| formula | symmetry | case | theory | result | lab value |
|---|---|---|---|---|---|
| Cu2InAlO4 | R-3m | - | DFT-PBEsol | second-order elastic constant C33 451.6 GPa; second-order elastic constant C44 24.92 GPa; Voigt-Reuss-Hill Poisson ratio ν_VRH 0.355; polycrystalline longitudinal elastic wave velocity v_l 6.073 km s⁻¹; polycrystalline transverse sound velocity 2.875 km s⁻¹; Debye temperature Θ_D from the average sound velocity 423.5 K | - |
| Hf2TaC2N | P-3m1 | - | DFT-PBEsol | second-order elastic constant C33 520.6 GPa; second-order elastic constant C44 233.5 GPa; Voigt-Reuss-Hill Poisson ratio ν_VRH 0.218; polycrystalline longitudinal elastic wave velocity v_l 6.383 km s⁻¹; polycrystalline transverse sound velocity 3.835 km s⁻¹; Debye temperature Θ_D from the average sound velocity 559.7 K | - |
| Cd2HgS2Se | I-4m2 | - | DFT-PBEsol | second-order elastic constant C33 69.08 GPa; second-order elastic constant C44 23.64 GPa; Voigt-Reuss-Hill Poisson ratio ν_VRH 0.372; polycrystalline longitudinal elastic wave velocity v_l 3.632 km s⁻¹; polycrystalline transverse sound velocity 1.640 km s⁻¹; Debye temperature Θ_D from the average sound velocity 185.4 K | - |
| AlB2N3 | I-4m2 | biaxial ε_∥ = -1.6%, (001) plane | DFT-PBEsol | second-order elastic constant C33 662.7 GPa; second-order elastic constant C44 234.9 GPa; total energy per atom referenced to zero strain 7.501 meV atom⁻¹; average in-plane normal stress (+ tensile, − compressive) -10.44 GPa; Voigt-Reuss-Hill Poisson ratio ν_VRH 0.223; polycrystalline longitudinal elastic wave velocity v_l 13.33 km s⁻¹ | - |
| YScAlN3 | P3m1 | - | DFT-PBEsol | second-order elastic constant C33 428.6 GPa; second-order elastic constant C44 124.5 GPa; Voigt-Reuss-Hill Poisson ratio ν_VRH 0.249; polycrystalline longitudinal elastic wave velocity v_l 8.562 km s⁻¹; polycrystalline transverse sound velocity 4.952 km s⁻¹; Debye temperature Θ_D from the average sound velocity 730.6 K | - |
| wurtzite ZnS | - | at 4 gigapascals | DFT-PBEsol | second-order elastic constant C33 171.4 GPa; second-order elastic constant C44 27.22 GPa; Voigt-Reuss-Hill Poisson ratio ν_VRH 0.346; polycrystalline longitudinal elastic wave velocity v_l 5.646 km s⁻¹; polycrystalline transverse sound velocity 2.736 km s⁻¹; Debye temperature Θ_D from the average sound velocity 347.2 K | ZnS (F-43m) at ambient pressure: transverse speed of sound 2.776 km/s (295 K, Voigt-Reuss-Hill average of measured elastic constants); ZnS (P63mc) at ambient pressure: C33 138 GPa (single crystal, ultrasonic), C44 28 GPa (single crystal, ultrasonic), Poisson's ratio 0.31 (single crystal); ZnS (sphalerite, F-43m) at ambient pressure: longitudinal speed of sound 5.31 km/s; ZnS (zincblende, F-43m) at ambient pressure: Debye temperature 315 K |
| NaHF2 | R-3m | - | DFT-PBEsol | second-order elastic constant C33 98.82 GPa; second-order elastic constant C44 5.85 GPa; Voigt-Reuss-Hill Poisson ratio ν_VRH 0.360; polycrystalline longitudinal elastic wave velocity v_l 4.764 km s⁻¹; polycrystalline transverse sound velocity 2.226 km s⁻¹; Debye temperature Θ_D from the average sound velocity 326.7 K | - |
| W2RhAl5 | P4/mmm | - | DFT-r2SCAN | second-order elastic constant C33 287.9 GPa; second-order elastic constant C44 103.4 GPa; Voigt-Reuss-Hill Poisson ratio ν_VRH 0.296; polycrystalline longitudinal elastic wave velocity v_l 5.827 km s⁻¹; polycrystalline transverse sound velocity 3.134 km s⁻¹; Debye temperature Θ_D from the average sound velocity 424.2 K | - |
| 3R-ScCuO2 | - | - | DFT-PBEsol | second-order elastic constant C33 392.4 GPa; second-order elastic constant C44 18.80 GPa; Voigt-Reuss-Hill Poisson ratio ν_VRH 0.359; polycrystalline longitudinal elastic wave velocity v_l 6.741 km s⁻¹; polycrystalline transverse sound velocity 3.162 km s⁻¹; Debye temperature Θ_D from the average sound velocity 455.4 K | - |
| MgZnO2 | P3m1 | -1% biaxial strain in the (0001) plane | DFT-PBEsol | second-order elastic constant C33 192.9 GPa; second-order elastic constant C44 39.34 GPa; total energy per atom referenced to zero strain 1.729 meV atom⁻¹; average in-plane normal stress (+ tensile, − compressive) -2.025 GPa; Voigt-Reuss-Hill Poisson ratio ν_VRH 0.362; polycrystalline longitudinal elastic wave velocity v_l 6.718 km s⁻¹ | - |
| GaAl2N3 | P-3m1 | - | DFT-PBEsol | second-order elastic constant C33 616.6 GPa; second-order elastic constant C44 163.5 GPa; Voigt-Reuss-Hill Poisson ratio ν_VRH 0.196; polycrystalline longitudinal elastic wave velocity v_l 9.831 km s⁻¹; polycrystalline transverse sound velocity 6.044 km s⁻¹; Debye temperature Θ_D from the average sound velocity 966.5 K | - |
| w-BN | - | - | DFT-PBEsol | second-order elastic constant C33 1052 GPa; second-order elastic constant C44 333.1 GPa; maximum zone-centre vibrational frequency of the computational cell 1117 cm⁻¹; Voigt-Reuss-Hill Poisson ratio ν_VRH 0.123; polycrystalline longitudinal elastic wave velocity v_l 16.09 km s⁻¹; polycrystalline transverse sound velocity 10.55 km s⁻¹ | longitudinal speed of sound 16000 m/s (wurtzite, orientational average, inelastic X-ray scattering), transverse speed of sound 11450 m/s (wurtzite, orientational average, inelastic X-ray scattering); BN (cubic, F-43m): Poisson's ratio 0.12 (polycrystal, 298 K) |
| AlB2-type TiB2 | - | - | DFT-PBE | second-order elastic constant C33 453.0 GPa; second-order elastic constant C44 258.7 GPa; Voigt-Reuss-Hill Poisson ratio ν_VRH 0.119; polycrystalline longitudinal elastic wave velocity v_l 11.52 km s⁻¹; polycrystalline transverse sound velocity 7.574 km s⁻¹; Debye temperature Θ_D from the average sound velocity 1208 K | C33 440 GPa (single crystal), C44 263.2 GPa (single crystal, 300 K, rectangular parallelepiped resonance), Poisson's ratio 0.11 (ceramic, hot pressed), longitudinal speed of sound 10.91 km/s (typical polycrystalline ceramic, density 4.48 g/cm3), transverse speed of sound 7.53 km/s (polycrystal, 293 K, evaluation of measured elastic moduli), Debye temperature 820 K (calorimetric, low temperature, acoustic modes only convention, low-temperature heat capacity) |
| CuAu-ordered GaP0.5As0.5 | P-4m2 | - | DFT-PBEsol | second-order elastic constant C33 122.4 GPa; second-order elastic constant C44 60.49 GPa; Voigt-Reuss-Hill Poisson ratio ν_VRH 0.245; H_V (empirical estimate) 7.224 GPa; polycrystalline longitudinal elastic wave velocity v_l 5.449 km s⁻¹; polycrystalline transverse sound velocity 3.166 km s⁻¹ | - |
| SrGaSnH | P3m1 | +4.5% axial strain in the [0001] direction | DFT-PBEsol | second-order elastic constant C33 48.13 GPa; second-order elastic constant C44 26.24 GPa; total energy per atom referenced to zero strain 6.067 meV atom⁻¹; uniaxial stress (tension positive) 2.040 GPa; Voigt-Reuss-Hill Poisson ratio ν_VRH 0.197; polycrystalline longitudinal elastic wave velocity v_l 3.905 km s⁻¹ | - |
| HfTi2N3 | I4/mmm | - | DFT-r2SCAN | second-order elastic constant C33 539.8 GPa; second-order elastic constant C44 149.6 GPa; direction-averaged Drude plasma frequency 6.708 eV; ω_p (basal plane) 7.830 eV; c-axis Drude plasma frequency 3.516 eV; mean ρ_0 × λ over crystal directions 7.878 10⁻¹⁶ Ω m² | - |
| CuTlTe2 | I-42d | - | DFT-PBEsol | second-order elastic constant C33 59.96 GPa; second-order elastic constant C44 23.20 GPa; Voigt-Reuss-Hill Poisson ratio ν_VRH 0.335; polycrystalline longitudinal elastic wave velocity v_l 3.106 km s⁻¹; polycrystalline transverse sound velocity 1.548 km s⁻¹; Debye temperature Θ_D from the average sound velocity 165.3 K | - |
| In2AlP3 | I-4m2 | - | DFT-PBEsol | second-order elastic constant C33 102.3 GPa; second-order elastic constant C44 47.29 GPa; Voigt-Reuss-Hill Poisson ratio ν_VRH 0.289; H_V (empirical estimate) 5.420 GPa; polycrystalline longitudinal elastic wave velocity v_l 5.432 km s⁻¹; polycrystalline transverse sound velocity 2.959 km s⁻¹ | - |
| GaBAs2 | P-4m2 | +1.2% biaxial strain in the (001) plane | DFT-PBEsol | second-order elastic constant C33 168.7 GPa; second-order elastic constant C44 78.96 GPa; total energy per atom referenced to zero strain 2.465 meV atom⁻¹; average in-plane normal stress (+ tensile, − compressive) 1.984 GPa; Voigt-Reuss-Hill Poisson ratio ν_VRH 0.209; polycrystalline longitudinal elastic wave velocity v_l 5.805 km s⁻¹ | - |
| ZnGeN2 | R-3m | biaxial ε_∥ = +1%, (0001) plane | DFT-PBEsol | second-order elastic constant C33 401.7 GPa; second-order elastic constant C44 50.39 GPa; total energy per atom referenced to zero strain 2.635 meV atom⁻¹; average in-plane normal stress (+ tensile, − compressive) 5.085 GPa; Voigt-Reuss-Hill Poisson ratio ν_VRH 0.298; polycrystalline longitudinal elastic wave velocity v_l 6.749 km s⁻¹ | - |
| α-KHF2 | I4/mcm | - | DFT-PBEsol | second-order elastic constant C33 48.63 GPa; second-order elastic constant C44 11.19 GPa; Voigt-Reuss-Hill Poisson ratio ν_VRH 0.280; polycrystalline longitudinal elastic wave velocity v_l 4.487 km s⁻¹; polycrystalline transverse sound velocity 2.480 km s⁻¹; Debye temperature Θ_D from the average sound velocity 347.5 K | - |
| wurtzite BP | P63mc | - | DFT-PBEsol | second-order elastic constant C33 465.5 GPa; second-order elastic constant C44 133.9 GPa; Voigt-Reuss-Hill Poisson ratio ν_VRH 0.134; H_V (empirical estimate) 24.79 GPa; polycrystalline longitudinal elastic wave velocity v_l 11.37 km s⁻¹; polycrystalline transverse sound velocity 7.391 km s⁻¹ | BP (F-43m): Poisson's ratio 0.19; BP (cubic, F-43m): Knoop hardness 3200 kgf/mm² (298 K) |
| HgGaO2 | P6_3/mmc | - | DFT-PBEsol | second-order elastic constant C33 305.6 GPa; second-order elastic constant C44 13.78 GPa; Voigt-Reuss-Hill Poisson ratio ν_VRH 0.357 | - |
| MoB-type WB | - | - | DFT-PBEsol | second-order elastic constant C33 607.8 GPa; second-order elastic constant C44 240.2 GPa; Voigt-Reuss-Hill Poisson ratio ν_VRH 0.250; polycrystalline longitudinal elastic wave velocity v_l 6.438 km s⁻¹; polycrystalline transverse sound velocity 3.715 km s⁻¹; Debye temperature Θ_D from the average sound velocity 564.8 K | Debye temperature 391 K (calorimetric, low-temperature specific heat) |